{"formula": "LiAgNb2O6 (lithium silver niobium oxide)", "sg": "R3", "xc": "DFT-PBE", "average volume per atom [Å³ per atom]": 12.7}
{"formula": "Cd2SSe", "sg": "P3m1", "xc": "Stillinger-Weber (force field)", "average volume per atom [Å³ per atom]": 26.2}
{"formula": "R8 Si", "sg": "R-3", "xc": "Tersoff (force field)", "average volume per atom [Å³ per atom]": 18.2, "experiment": "Si (Fd-3m): volume 20.02 Å³/atom (298 K, diffraction)"}
{"formula": "CoNiSbI", "sg": "P3m1", "xc": "DFT-PBEsol", "average volume per atom [Å³ per atom]": 17.6}
{"formula": "ordered Cd0.5Hg0.5BeS2", "sg": "P3m1", "xc": "DFT-PBEsol", "average volume per atom [Å³ per atom]": 19.2}
{"formula": "Ir-Pd compound IrPd3", "sg": "P-3m1", "xc": "DFT (LDA)", "average volume per atom [Å³ per atom]": 14.1}
{"formula": "HfTi3NbN5 (hafnium titanium niobium nitride)", "sg": "Imm2", "xc": "DFT (r2SCAN)", "average volume per atom [Å³ per atom]": 10.2}
{"formula": "Ag2CeAs2 (silver cerium arsenide)", "sg": "P-3m1", "xc": "PET-OMat-S (machine-learned potential)", "average volume per atom [Å³ per atom]": 22.3}